DFT results

At the r2SCAN+rVV10 level, spinel Zn2SnO4 in Fd-3m shows an atomic volume of 11.4 Å3/atom.
At the DFT-PBEsol level, trinickel silicide (Ni3Si) in Fm-3m shows an atomic volume of 10.5 Å3/atom.
According to DFT-r2SCAN, RbCrS2 in R3m (-1% biaxial strain in the (10-10) plane) has an atomic volume of 21.4 Å3/atom.
According to HSE12, L10 CrPt in P4/mmm has an atomic volume of 15.0 Å3/atom.
At the r2SCAN+rVV10 level, Cd3Hg2Te5 in R3m shows an atomic volume of 34.7 Å3/atom.
According to DFT-PBEsol, TaPt in Cmcm (+1.5% biaxial strain in the (010) plane) has an atomic volume of 16.6 Å3/atom.
According to DFT-r2SCAN, ScInSe2 in R-3m has an atomic volume of 25.6 Å3/atom.
At the PET-MAD-S 1.6 (machine-learned potential) level, Ba2BiTaO6 in R-3 (at 15 GPa) shows an atomic volume of 14.3 Å3/atom.
According to EAM (force field), L12 Pt3Fe in Pm-3m has an atomic volume of 13.9 Å3/atom. In the lab, it shows a volume of 14.42 Å³/atom (diffraction).
At the N12 level, Ba2Ge3Sn in Pmm2 shows an atomic volume of 29.1 Å3/atom.
At the mBEEF level, Hf2Sn in I4/mmm shows an atomic volume of 21.0 Å3/atom.
At the r2SCAN+rVV10 level, MgNb2B6 in P6/mmm shows an atomic volume of 9.2 Å3/atom.